First-principles data

K2Li2SrP2 [R-3m, rhombohedral], -1% biaxial strain in the (0001) plane
functional: DFT-r2SCAN
volume per atom: 30.7 A^3/atom

VGaF3 [Pm-3m, cubic], +1% biaxial strain in the (001) plane
functional: r2SCAN+rVV10
maximum local spin moment: 2.360 Bohr magnetons
elastic strain energy: 1.681 meV atom⁻¹
average in-plane normal stress (+ tensile, − compressive): 1.915 GPa

Hf2FeIr3 [Cmmm, orthorhombic], +0.75% uniaxial strain along [001]
functional: N12
magnetic moment per atom: 0.30 μB/atom

L10 VRh, +1% uniaxial strain along [100]
functional: DFT-r2SCAN
lattice constant c: 3.606 Å
ρ_calc: 9.491 g/cc
⟨d_NN⟩: 2.643 Å
shortest V–neighbor distance in the first coordination shell: 2.643 Å
maximum distance from V to its first-shell neighbors: 2.746 Å
avg. transverse strain ε_T: -0.270 %
experimental value: unstrained VRh (P4/mmm): a = 2.749, c = 3.595 Å (diffraction)

Li4Sn2S5O [Cm, monoclinic]
functional: DFT-PBEsol
E_f: -1.01 eV per atom

CaFe2Si2 [I4/mmm, tetragonal], -1% uniaxial strain along [001]
functional: DFT (LDA)
remark: doubtful
elastic strain energy: 0.375 meV atom⁻¹
uniaxial stress σ (positive in tension): -1.145 GPa

potassium lead tribromide [R-3c, rhombohedral]
functional: DFT (LDA)
remark: doubtful: it includes the strain energy of another functional's geometry
E_f: -1.43 eV per atom

Ta2Nb3Hg [Cmmm, orthorhombic]
functional: DFT-r2SCAN
computed E_gap: 0.00 eV

Pb2ZrTaO6 [Fm-3m, cubic]
functional: DFT-r2SCAN
E_f: -2.45 eV per atom

HfSeHBr [R3m, rhombohedral]
functional: GW (G0W0@HSE06)
computed E_g^dir: 3.457 eV

Cd2AuZn3 [R-3m, rhombohedral], +2% biaxial strain in the (0001) plane, other dimensions held
functional: DFT-PBEsol
remark: doubtful
elastic strain energy: 6.573 meV atom⁻¹

SrCu3 [R-3m, rhombohedral]
functional: DFT-r2SCAN
DOS near E_F (about ±0.2 eV): 0.355 states/eV per atom
avg. Fermi velocity v_F: 6.734 10⁵ m/s

H2MnO2 [C2/m, monoclinic], -1% biaxial strain in the (001) plane
functional: rev-vdW-DF2
magnetic moment per atom: 0.00 μB/atom

Co7Ni3 [C2/m, monoclinic]
functional: DFT-PBEsol
remark: without LO-TO splitting
highest phonon wavenumber at q = 0 (without LO–TO splitting): 276 1/cm

YInCO [R-3m, rhombohedral]
functional: SevenNet-0 (machine-learned potential)
E_f: -1.11 eV per atom

BaSrCo2O6 [P-6m2, hexagonal]
functional: SevenNet-0 (machine-learned potential)
ΔE relative to P4/mmm: -110.9 meV atom⁻¹

Au5Zn3 [P4/mmm, tetragonal], at 10 GPa
functional: HISS
computed E_gap: 0.00 eV

ScBi2SeS3Cl [Cm], +1.5% biaxial strain in the (001) plane
functional: DFT-PBEsol
remark: doubtful: it relaxed to a cell whose proportions differ from the given one's by over 8%
elastic strain energy: 3.267 meV atom⁻¹
average in-plane normal stress (+ tensile, − compressive): 1.664 GPa

MoPt3Cu2 [P4/mmm, tetragonal], -0.5% biaxial strain in the (001) plane
functional: PET-OMAD-S (machine-learned potential)
elastic strain energy: 0.523 meV atom⁻¹
average in-plane normal stress (+ tensile, − compressive): -1.247 GPa

Ir7Ni [Fm-3m, cubic]
functional: DFT-r2SCAN
magnetic moment per atom: 0.32 μB/atom

C4Cl3CoO4Si [R3, rhombohedral]
functional: HSE06+D3
computed E_gap: 5.42 eV

PbHgZn2Te4 [P3m1, trigonal]
functional: HSE12
strong-absorption onset (α = 10 μm⁻¹): 2.052 eV
spectral reflectance at 589 nm: 33.48 %
refractive index at 589 nm: 3.638
optical extinction coefficient at a wavelength of 589 nm: 0.602
refractive index at 193 nm: 1.718
optical extinction coefficient at a wavelength of 193 nm: 2.139

Sr2CaNBi [P4/mmm, tetragonal]
functional: DFT-r2SCAN
effective mass of electrons: 0.12 m_e

AuInSTe [R3m, rhombohedral]
functional: DFT-r2SCAN
incompressibility: 39 GPa

Fr3RbCu4 [Pmmm, orthorhombic]
functional: DFT-PBEsol
E_f: 0.65 eV per atom

CsRbK2Pt2Te4 [C2], +1% biaxial strain in the (010) plane, other dimensions held
functional: DFT-HSE06
computed E_gap: 1.63 eV

LaYSbBi [R3m], +2% uniaxial strain along [11-20], other dimensions held
functional: WC
computed E_gap: 0.00 eV

CuGe2As3 [Cc, monoclinic], at 0.5 GPa
functional: DFT-HSE06
computed E_gap: 0.18 eV

ZrMoSe4 [Cm, monoclinic]
functional: r2SCAN+D3(BJ)
⟨d⟩ from the Zr site to its 6 NNs: 2.671 Å

K2AgAuCl5F [Fmm2]
functional: PET-MAD-S 1.6+D3(BJ) (machine-learned potential)
volume per atom: 25.4 A^3/atom

BaMgAg2Au3 [C2, monoclinic]
functional: DFT-PBEsol
Debye temperature (elastic): 190.2 K

Ru4PtNi [Pm, monoclinic]
functional: HSEsol
DOS near E_F (about ±0.4 eV): 0.799 states/eV per atom